Calculated properties

compound & symmetry & case & method & calculated bandgap energy [eV] & experiment \\
\hline
tetragonal LaPtIn4Ga2 & P4/mmm & +3% biaxial strain in the (001) plane & vdW-DF-C09 & 0.00 & - \\
NaAg2AlBr6 & Fm-3m & - & r2SCANh & 2.04 & - \\
Co5Mn2 & C2/m & on the lattice of Co5Pd2 & DFT (r2SCAN) & 0.00 & - \\
Ba2BiTaO6 & R-3 & - & HSE06@PBE & 3.66 & Ba2BiTaO6 (R-3): band gap 3.2 eV (film, 40 nm, optical absorption) \\
monoclinic ScNaV2O7 & C2 & - & hybrid DFT (HSE06) & 4.78 & - \\
Ta2MnIn & P4/mmm & on the lattice of Hf2MnIn & AM05 & 0.00 & - \\
trigonal Sn2GeSeTe2 & P3m1 & - & DFT (r2SCAN) & 0.46 & - \\
ScAg2InS4 & P2/m & - & hybrid DFT (HSE06) & 2.01 & - \\